DFT results

Q: What does r2SCAN give for Al (Fm-3m, #225)?
A: The relative volume increase due to zero-point motion is 0.91 % of volume, the equilibrium volume at 300 K is 16.21 A^3/atom, the mass density at 300 K is 2.76 g/cm³, the bulk modulus K_0 in the static approximation is 92 GPa, the 0 K bulk modulus is 89 GPa and the 300 K bulk modulus is 86 GPa.
Experimentally, it has a volume of 16.41 Å³/atom (diffraction), a density of 2.6989 g/cm³ (99.996% pure) and a bulk modulus of 75 GPa (adiabatic).

Q: What does r2SCAN give for alpha-Zr (P63/mmc)?
A: The relative volume increase due to zero-point motion is 0.20 % of volume, the equilibrium volume at 300 K is 23.64 A^3/atom, the mass density at 300 K is 6.41 g/cm³, the bulk modulus K_0 in the static approximation is 95 GPa, the 0 K bulk modulus is 94 GPa and the 300 K bulk modulus is 93 GPa.
Experiment gives it a volume of 23.28 Å³/atom (diffraction), a density of 6.49 g/cm³ (hcp, 298 K) and a bulk modulus of 92 GPa (hcp (alpha), 300 K, XRD P-V-T data).